Simulation summary

Calculations on orthorhombic Hg₂SiO₄ (Pnma, No. 62) with r2SCAN yield an energy of formation of -1.42 eV/atom. Calculations on Zr5Sb3S (P63/mcm) with r2SCAN yield a volume of 21.0 Å³/atom. Calculations on AuGe2Si21O48 (C2) with r2SCAN yield an energy of formation of -2.73 eV/atom. With r2SCAN, we obtain for a dilute H solute in V2AlC MAX phase (P63/mmc) a heat of solution of H on C's site of 0.14 eV, a heat of solution of H on C's site at saturation of 0.47 eV and a change of volume by one atom of H on C's site of -3.2 Å³. Experiment gives La2MoO6 (I41/acd) an optical gap of 3.65 eV (at an unstated temperature, by reflection spectroscopy, on a powder). Calculations on tetragonal La₂MoO₆ (I4₁/acd, No. 142) with HSE06 yield a computed least direct gap of 4.06 eV. With HSE06, we obtain for monoclinic TiGe₂O₆ (C2/c, No. 15) a computed least direct gap of 5.27 eV, a computed band gap with spin-orbit coupling of 5.21 eV, a density of 4.14 g/cm³ and an energy above competing phases of 26 meV/atom. With PBEsol, we obtain for the (041) surface plane of orthorhombic Ru₅Si₃ (Pbam, No. 55) a work function of 4.92 eV. Measurements on TlSbTe2 (R-3m) find a volume of 32.93 Å³/atom (diffraction). Calculations on rhombohedral thallium antimony ditelluride (R3̄m, No. 166) with r2SCANh yield a volume of 34.1 Å³/atom.